With r2SCAN+rVV10, we obtain for SrCaPt [F-43m] a volumetric mass density of 5.95 g/cc, a decomposition energy (negative if stable) of 47 meV atom⁻¹, an atomization energy per atom of 4.12 eV/atom and a total density of states (TDOS) at EF of 0.16 per eV per atom.
With DFT-PBE, we obtain for the (110) surface of CsCl-type CaPd [Pm-3m] a surface energy per unit area of 0.70 J m⁻².
With HSE (33% exact exchange) defect and phase energies in mass action, we obtain for GaP, doped with 10^18.8 cm⁻³ Be, grown at 900 °C with anion share 0 a log10 of the solubility limit in cm⁻³ of 18.53 and a supersaturation in energy terms of 0.0789 eV.
Calculations on orthorhombic BaMo2As2 [No. 71] with DFT-r2SCAN yield a computed E_gap of 0.00 eV.
Calculations on beta-PbO2 [No. 136] with HSE06+D3 yield a total magnetic moment per atom of 0.00 μB/atom.
Calculations on monoclinic NaLuO2 [No. 15] with DFT-HSE06 yield a computed minimum direct energy gap of 5.63 eV.
Calculations on Cu–Nb alloy (Nb content: 0.12%, crystallite size: 200 nm, grain boundary type: Σ5(100) twist) with PBE with saddles yield a grain-interior solute concentration of 0.085 at%, an E_seg of -0.620 eV and a log10(lifetime in hrs) of 3.96.
With r2SCAN, we obtain for a crystal of WS2 with tantalum doping of 10^19.25 per cm³, thermally annealed at 425 °C following 800 °C growth at anion share 0.7 under hydrogen at 10^−3.5 bar (remark: hydrogen from H2 or its compound with the anion, whichever gives it the lower chemical potential) a log₁₀ of the hole density in cm⁻³ of 18.66, a log10 of the solubility limit in cm⁻³ of 20.61 and a supersaturation in energy terms of -0.733 eV.
With HSE06, with the vacuum from r2SCAN+rVV10, we obtain for the (01-12) surface of CaUO4 [R-3m] an ionization energy of the lowest-energy surface (HSE06) of 7.66 eV and a depth of the HSE06 conduction band minimum below the vacuum level of 3.83 eV.
With DFT-PBE, we obtain for the (331) surface of Ir2BeSi [Fm-3m] a surface energy per unit area of 1.78 J m⁻².
Calculations on monoclinic LiCuO2 [No. 12] with DFT-r2SCAN yield a volume per atom of 9.3 Å^3/atom.
With r2SCAN, we obtain for arsenic-doped ZnTe containing 10 mol% CdTe, with a dopant concentration of 10^16.6 cm⁻³, grown at 500 °C and anion share 0.5 a log₁₀ of the hole density in cm⁻³ of 16.85 and a supersaturation in energy terms of -0.764 eV.
With DFT-r2SCAN, we obtain for the tetragonal PrAlSi (1 1 0) surface [No. 109] a surface energy per unit area of 1.20 J m⁻².
Calculations on NaGdO2 [I41/amd] with DFT-r2SCAN yield a volume per atom of 14.2 Å^3/atom. Experimentally, it has a volume of 14.28 Å³/atom (diffraction).
Calculations on tetragonal NaSiBO4 [No. 82] with DFT-r2SCAN yield a volumetric mass density of 2.79 g/cc and an atomization energy per atom of 6.05 eV/atom.
With DFT-r2SCAN, we obtain for cubic Ir6Ga2B [No. 225] a volume per atom of 13.7 Å^3/atom.
With PBEsol, we obtain for SiC: 4H-SiC with 2 Al and 1 C added, and 3 Si removed, in charge state −2, structure f1a69f a net change in energy since the start of -0.06 eV.
Calculations on the CH2-bridged dimer H3C–Si(O)(O)–CH2–Si–OH subjected to +0.5% strain with DFT-PBE yield an energy cost of strain and steric crowding of 0.94 eV per dimer and an ionisation energy of 3.73 eV.
Calculations on the (10−10) face of GaN modified by adding 2 oxygen and 1 hydrogen atoms and removing 1 nitrogen (geometry 552545) with PBEsol yield a net change in energy since the start of -0.44 eV.
Calculations on Si: silicon with 1 B added and 3 Si removed, in charge state −2, structure f5aa0b with PBEsol yield a net change in energy since the start of 0.13 eV.
With DFT-r2SCAN, we obtain for trigonal MgZrTeO6 [No. 150] a computed minimum direct energy gap of 4.03 eV.
With DFT-r2SCAN, we obtain for tetragonal Ti8N5 [No. 115] a total magnetic moment per atom of 0.00 μB/atom.
With r2SCAN+rVV10, we obtain for trigonal BiCuTe2 [No. 156] a volume per atom of 29.1 Å^3/atom.
With r2SCAN+rVV10, we obtain for trigonal Bi2O3 [No. 164] a total magnetic moment per atom of 0.00 μB/atom.